Simulation summary

MACE-MPA-0 (machine-learned potential) gives Pb₄Pd₇NiHf₄ (space group P4̄3m) (remark: without LO-TO splitting) a top zone-centre optical mode of 144 cm-1. hybrid DFT (HSE06) gives Co5In2Ni (space group R3m) (-2% biaxial strain in the (10-10) plane) a total magnetic moment per atom of 1.33 μB per atom. HSE03 predicts that Li₂MgSiS₄ (space group Ama2) has a computed energy gap of 0.65 eV. DFT (r2SCAN) predicts that Cd₇Ir₃ (space group Im3̄m) ((111) biaxial strain, ε_∥ = -1.5%, ε_⊥ = 0) has a mean nearest-neighbour distance of 2.730 Å, a min. Ir–1NN distance of 2.703 Å and a distance from Ir to its farthest first-shell neighbor of 2.785 Å. PET-OMat-S (machine-learned potential) gives GaNiPdTi (space group F4̄3m) an E_form of -0.55 eV/atom. PET-OMat-S (machine-learned potential) predicts that CrCu₂Cs₂Te₄ (space group C2/m) has a minimum optical phonon frequency ω_min at the Γ point (imaginary modes negative) of 41.97 cm-1. DD-RSH-CAM gives 2H-tungsten ditelluride (P = 2 GPa) a threshold energy for strong absorption (10 per micrometer) of 1.685 eV, an optical reflectivity at a wavelength of 589 nm of 42.06 %, an optical constant n at 589 nm of 4.410, an extinction coefficient κ (λ = 589 nm) of 1.085, an optical constant n at 193 nm of 1.600 and an extinction coefficient κ (λ = 193 nm) of 2.460. DFT (PBEsol) gives AlCo₃Ti₂ (space group P4/mmm) a minimum optical phonon frequency ω_min at the Γ point (imaginary modes negative) of 132.5 cm-1. DFT (r2SCAN) predicts that Ga₅InP₂Sb₄ (space group P3m1) (biaxially strained by +0.75% in the (0001) plane) has a cell volume per atom of 27.2 Å^3/atom. PET-OMat-S (machine-learned potential) gives AlNiCo₇Ta₃ (space group P3m1) an elastic stiffness c44 of 47.68 GPa, an isotropic Poisson ratio (VRH) of 0.337, a longitudinal sound velocity v_l (polycrystalline) of 5.191 km s⁻¹, a transverse elastic wave velocity in the polycrystal of 2.577 km s⁻¹ and a θ_D from elastic constants of 371.3 K. DFT (r2SCAN) predicts that Sn₃SeTe₂ (space group P3̄m1) (+0.5% strain applied along the [0001] axis) (remark: without LO-TO splitting) has a top zone-centre optical mode of 140 cm-1. HISS predicts that AlTa₅ (space group C2/m) has a cell volume per atom of 17.8 Å^3/atom. PET-OMAD-S (machine-learned potential) predicts that Al₃B₅Sb₅As₃ (space group P3m1) has a Voigt–Reuss–Hill shear modulus of 42.33 GPa, an E_VRH of 108.0 GPa, an elastic stiffness c11 of 127.2 GPa, an elastic stiffness c12 of 46.16 GPa, an elastic stiffness c13 of 47.53 GPa and an elastic stiffness c33 of 196.2 GPa. DFT (r2SCAN) gives BaSbO₃ (space group C2/m) a cell volume per atom of 15.2 Å^3/atom. PBEsol+D3(BJ) gives HgCu₂SiO₄ (space group Pmn2₁) a computed energy gap of 0.00 eV. DFT (PBEsol) gives CoMg₂Li₉O₃ (space group P3̄m1) a cell volume per atom of 12.6 Å^3/atom. hybrid DFT (HSE06) predicts that CaHgGe (space group P63mc) has a computed energy gap of 0.00 eV. DFT (r2SCAN) predicts that ZrRb₂I₃Br₃ (space group R3̄m) has a computed energy gap of 2.24 eV. DFT (r2SCAN) predicts that KNbO₃ (potassium niobate) (space group Amm2) (P = 2.5 GPa) has a cell volume per atom of 12.8 Å^3/atom. Experimentally, KNbO3 (Amm2) at ambient pressure has a volume of 12.94 Å³/atom (diffraction). DFT (LDA) predicts that LaGaO₃ (lanthanum gallate) (space group Pm3̄m) (remark: doubtful) has a harmonic mean of the directional hole effective masses of 0.913 mₑ. DFT (PBEsol) predicts that InCuIrHf (space group F4̄3m) has an elastic stiffness c44 of 80.65 GPa, an isotropic Poisson ratio (VRH) of 0.387, a longitudinal sound velocity v_l (polycrystalline) of 4.118 km s⁻¹, a transverse elastic wave velocity in the polycrystal of 1.770 km s⁻¹ and a θ_D from elastic constants of 234.4 K. hybrid DFT (HSE06) gives Sn₂InCuO₆ (space group R3) (remark: doubtful: it includes the strain energy of another functional's geometry) an E_form of -1.43 eV/atom. DFT (LDA) predicts that CoTiGe (space group P6̄2m) (P = 2.5 GPa) has an electronic DOS in a window of about ±0.2 eV centered on the Fermi energy of 0.917 states/eV per atom and a maximum site-projected spin moment of 0.000 Bohr magnetons. DFT (r2SCAN) predicts that Mn3GeN2 (space group P63/mmc) has a cell volume per atom of 11.4 Å^3/atom.